Compound	Symmetry	System	lab value	Functional	Remark	Result
TiNiGe2 (titanium nickel germanide)	Pmn21	(010) face, t_film = 11.5 Å	-	MACE-MPA-0 (machine-learned potential)	-	surface energy per unit area 1.12 J/m2
Au3Ca3PSb2	P-6	-	-	AM05	-	N(E) within ~0.4 eV of E_F 0.139 states/eV per atom
ordered Sn0.25Ge0.75	P3m1	neutral Sn on the Ge site (Sn_Ge) (site 5 of 6), 32-atom supercell, Ge-rich conditions	-	PET-MAD-S 1.6 (machine-learned potential)	-	E_form -0.30 eV
Al2GaPAs2 (11-20) surface	P3m1	t_film = 7.9 Å	-	PBE	-	electron affinity 4.21 eV
ZnSiO3	C2/m	neutral O-site vacancy (V_O) (2-fold site), 30-atom cell, μ_i = μ_i(pure element)	-	PBEsol+D3	doubtful: it includes the strain energy of another functional's geometry	E_form 5.96 eV
PtHfS2Se2	Pm	-	-	r2SCAN	doubtful: it includes the strain energy of another functional's geometry	E_f -0.99 eV per atom
MgCd2Zn3O6 (magnesium cadmium zinc oxide)	Cm	neutral Cd-site vacancy (V_Cd) (site 2 of 2), 36-atom host supercell	-	r2SCAN	-	mean radial shift ⟨Δr⟩ of the defect's first neighbours (negative if inward) 0.054 Å; displacement d_max of the most displaced host atom 0.242 Å
ZrSnS4 (zirconium tin sulfide)	-	2D sheet	-	PBEsol	-	ionization energy 6.47 eV
AlNaSSe (11-20) surface	R3m	t_film = 16.2 Å	-	PBE0@PBE	-	electron affinity 2.29 eV
α-GeTe (11-20) surface	R3m	t_film = 6.2 Å	GeTe (R3m): electron affinity = 4.2 eV (2e+20 carriers per cm³, from Al-Al2O3-GeTe junction, tunnelling)	PBE	-	electron affinity 4.10 eV
ZnSnCTe	R3m	(11-20) surface, 7.6 Å film	-	revPBE	-	ionization energy 4.68 eV
ZrTi2N3 (zirconium titanium nitride)	P2/m	-	-	PBEsol	-	mean atomic volume 10.2 Å³ per atom
Si5C3 (010) surface	Cm	t_film = 6.4 Å	-	vdW-DF-C09	doubtful: it includes the strain energy of another functional's geometry	surface energy per unit area 1.55 J/m2
SnGeSSe	Pmc21	sheet, 2 layers	-	LDA	doubtful	cleavage energy E_cl 0.53 J/m2
CaCdBr4 (calcium cadmium bromide)	P2/m	2D sheet, layer count 2	-	LDA	-	cleavage energy E_cl 0.14 J/m2
hcp In (0001) surface	-	t_film = 13.2 Å	bulk In (I4/mmm): band gap = 0 eV (a metal, no gap)	r2SCAN	-	computed bandgap 0.00 eV